DFT results

La2ZnO4 in I4/mmm by r2SCAN+rVV10 => calculated direct band gap 1.897 eV
Al3PSb2 in Imm2 by PBE0-1/3+SOC => calculated direct band gap 2.629 eV
cubic Cs2HfBr6 by DFT (r2SCAN) => calculated direct band gap 3.695 eV
InGa4As5 in I-4, in the InGa4P5 lattice by hybrid DFT (HSE06) => calculated direct band gap 2.019 eV [experimental value: Ga0.8In0.2As (alloy, F-43m): band gap 1.13 eV (film, 300 K, direct, epitaxial single crystal on (100) GaAs, n = 1e17 to 1e18 cm-3, electroreflectance)]
m-GaTe, +1.5% uniaxial strain parallel to [010] by TM => calculated direct band gap 1.042 eV [experimental value: unstrained GaTe (monoclinic layered, C2/m): band gap 1.66 eV (photoluminescence)]
Al3SiCN3 in Pm by DFT (r2SCAN) => calculated direct band gap 4.428 eV
zircon-type BiVO4, +4.5% uniaxial strain parallel to [001] by hybrid DFT (HSE06) => calculated direct band gap 3.655 eV
BaLuO6I in P312, (0001) in-plane biaxial strain of +1% by hybrid DFT (HSE06) => calculated direct band gap 4.203 eV, ΔE vs. the undeformed cell 2.299 meV/atom, average in-plane stress (tensile positive) 2.213 GPa
Li2BaGeSe2S2 in Fmm2, in the Li2PbGeSe2S2 lattice by EV93 => calculated direct band gap 2.232 eV
In3Ga5As8 in P3m1 by N12-SX => calculated direct band gap 0.689 eV
α-V2O5 in Pmmn, +1.5% uniaxial strain along [010] by GW (G0W0 from r2SCAN) => calculated direct band gap 3.856 eV [experimental value: unstrained V2O5 (Pmmn): smallest direct gap 2.3 eV (powder, diffuse reflectance)]
RbTlO2 in R-3m, on the lattice of RbLaO2 by DFT-PBEsol => calculated direct band gap 0.594 eV
BiSbO4 in I4_1/a, in the BiVO4 lattice by AM05 => calculated direct band gap 2.288 eV
K2CdSiS3Te in Cm by mTASK => calculated direct band gap 3.152 eV
MgTiO3 perovskite in Pnma by DD-r2SCANH => calculated direct band gap 4.411 eV [experimental value: MgTiO3 (R-3): band gap 3.7 eV (298 K)]
Al3As2Sb in Imm2 by hybrid DFT (HSE06) => calculated direct band gap 1.706 eV
Ba3AsCl3 in Pm-3m, in the Sr3AsCl3 lattice by N12 => calculated direct band gap 0.482 eV
GaSbO4 in F-43m by r2SCAN+D3(BJ) => calculated direct band gap 2.818 eV
AlB4N5 in I-4 by DD-RSH-CAM => calculated direct band gap 6.917 eV
rutile GeO2 in P42/mnm, -1% uniaxial strain along [110] by B3LYP => calculated direct band gap 4.028 eV [experimental value: unstrained GeO2 (rutile, P42/mnm): band gap 4.68 eV]
WMo2Se2Te4 in P3m1, (0001) in-plane biaxial strain of +1% by r2SCAN+rVV10 => calculated direct band gap 0.502 eV
KAuC2 in P4/mmm by DFT (LDA) => calculated direct band gap 1.797 eV
SrCaS2 in R-3m, +3% biaxial strain in the (10-10) plane by DFT (LDA) => calculated direct band gap 2.802 eV
In3GaAl2N6 in P3m1, (0001) in-plane biaxial strain of +2.4% by DFT (r2SCAN) => calculated direct band gap 0.916 eV
SrAg6F8 in R-3 by DFT (r2SCAN) (remark: doubtful: it relaxed to a cell whose proportions differ from the given one's by over 8%) => calculated direct band gap 1.256 eV
Ag2AuTlTiO4 in P-42m by TPSS => calculated direct band gap 1.038 eV
ZnReO3 in R-3 by GAM => calculated direct band gap 0.760 eV
La4Ti3O12 in R-3, (11-20) in-plane biaxial strain of -1.2% by r2SCAN+rVV10+SOC => calculated direct band gap 3.315 eV [experimental value: unstrained La4Ti3O12 (R-3): band gap 3.95 eV (powder, diffuse reflectance onset)]
Na3AgF3Br in Pm-3m by r2SCAN0 => calculated direct band gap 6.149 eV
InAl5As3P3 in P3m1, (0001) in-plane biaxial strain of -3% by DD-r2SCANH => calculated direct band gap 2.166 eV
LuCoH6 in R-3m by hybrid DFT (HSE06) => calculated direct band gap 3.338 eV
BaIn2PbCl6 in R3, in the SrIn2PbCl6 lattice by hybrid DFT (HSE06) => calculated direct band gap 4.117 eV